DFT results

Crystal & Space group & System & Method & Volume [Å³/atom] & experiment \\
\hline
WNbC2 & Pmm2, #25 & - & DFT (PBEsol) & 10.8 & - \\
face-centered cubic palladium & - & at 4 GPa & GFN1-xTB (tight binding) & 15.4 & Pd (Fm-3m) at ambient pressure: volume = 14.71 Å³/atom (diffraction) \\
w-boron nitride & - & -3.6% biaxial strain in the (10-10) plane & DFT (PBE) & 5.6 & unstrained BN (F-43m): volume = 5.91 Å³/atom (diffraction) \\
half-Heusler TiNiSi & - & at 10 GPa & DFT (PBEsol) & 13.3 & TiNiSi (Pnma) at ambient pressure: volume = 13.19 Å³/atom (diffraction) \\
Rb2IBr & P4/mmm, #123 & - & DFT (PBEsol) & 44.6 & - \\
ε-ZrH2 & I4/mmm & -3.6% uniaxial strain along [100] & DFT (PBE) & 9.2 & unstrained ZrH2 (I4/mmm): volume = 9.13 Å³/atom (diffraction) \\
ZrTi3N4 & P4/mmm & - & DFT (PBEsol) & 10.0 & - \\
NaCl-type barium telluride & - & +0.75% uniaxial strain along [110] & PBE+D3(BJ) & 42.4 & unstrained BaTe (Fm-3m): volume = 42.62 Å³/atom (diffraction) \\
zincblende aluminum phosphide & - & - & SCAN & 20.5 & - \\
SiC (silicon carbide) & P3m1, #156 & at 7.5 GPa & Tersoff (force field) & 9.8 & SiC (R3m) at ambient pressure: volume = 10.33 Å³/atom (diffraction) \\
B3 beryllium selenide & - & +2.4% uniaxial strain along [110] & DFT (PBEsol) & 17.1 & - \\
Sr (strontium) & Fm-3m, #225 & - & PET-OMAD-S (machine-learned potential) & 52.0 & volume = 56.32 Å³/atom (diffraction) \\